First-principles data

Sn4TlS8 (space group C2/m) / r2SCAN+rVV10 / bulk modulus 27 GPa
BaLiAs (space group P-6m2) / DFT (r2SCAN) / bulk modulus 37 GPa
V2Mg3O8 (space group R-3m) / DFT (r2SCAN) / bulk modulus 126 GPa
Ti4MgN5 (space group Immm) / DFT (r2SCAN) / bulk modulus 269 GPa
inverse spinel Ga2NiO4 (space group Imma) / r2SCAN+U / bulk modulus 212 GPa
Zr3Si2 (space group P4/mbm) / DFT (r2SCAN) / bulk modulus 138 GPa
In3AlSb4 (space group I-42m) / r2SCAN+rVV10 / bulk modulus 49 GPa
tetragonal LiMnO2 (space group I41/amd) / DFT (r2SCAN) / bulk modulus 113 GPa
Ga2MgSc (space group P4/mmm) / DFT (r2SCAN) / bulk modulus 74 GPa
AlTa2HfC2 (space group P63/mmc) / DFT (r2SCAN) / bulk modulus 216 GPa
CrLiCsO4 (space group P21/c) / DFT (r2SCAN) / bulk modulus 30 GPa
Sn2SeS (space group Pmn21) / r2SCAN+rVV10 / bulk modulus 31 GPa
Ba2La3Ti3NbO15 (space group P3c1) / DFT (r2SCAN) / bulk modulus 133 GPa
Ti4FeMgO10 (space group Amm2) / r2SCAN+U / bulk modulus 181 GPa
Bi4Ba10O3 (space group I4/mmm) / DFT (r2SCAN) / bulk modulus 37 GPa
Sc3As2S (space group Immm) / DFT (r2SCAN) / bulk modulus 95 GPa
CdRb2GeTe4 (space group I-42m) / DFT (r2SCAN) / bulk modulus 18 GPa
α-SrSiO3 (space group C2/c) / r2SCAN+rVV10 / bulk modulus 83 GPa [experiment: SrSiO3 (Pm-3m): bulk modulus = 211 GPa (diamond-anvil cell P-V data)]
Y2Rh9B6 (space group P6/mmm) / DFT (r2SCAN) / bulk modulus 220 GPa
Ru6Ca4O19 (space group I23) / DFT (r2SCAN) / bulk modulus 129 GPa
thiospinel Co2ZnS4 / r2SCAN+rVV10 / bulk modulus 121 GPa
Nb2Ti3Co3Li4O16 (space group Cm) / r2SCAN+U / bulk modulus 130 GPa
Ba4Zr3TiO12 (space group P4/mmm) / DFT (r2SCAN) / bulk modulus 166 GPa
Au7Cs3 (space group Cmmm) / DFT (r2SCAN) / bulk modulus 51 GPa
HfSr6O8 (space group Fm-3m) / DFT (r2SCAN) / bulk modulus 94 GPa
BeK2F4 (space group Pnma) / r2SCAN+rVV10 / bulk modulus 39 GPa
LiKSO4 (space group Pna21) / DFT (r2SCAN) / bulk modulus 35 GPa
SnGa3Ni12 (space group P4/mmm) / DFT (r2SCAN) / bulk modulus 198 GPa
Er3AsS2 (space group P-3m1) / DFT (r2SCAN) / bulk modulus 100 GPa
AgCuAl2Se4 (space group I-4) / DFT (r2SCAN) / bulk modulus 65 GPa
GeSiSe3 (space group C2/m) / r2SCAN+D4 / bulk modulus 24 GPa
omega-WB2 / DFT (r2SCAN) / bulk modulus 337 GPa [experiment: bulk modulus = 349 GPa (powder, ultrasonic)]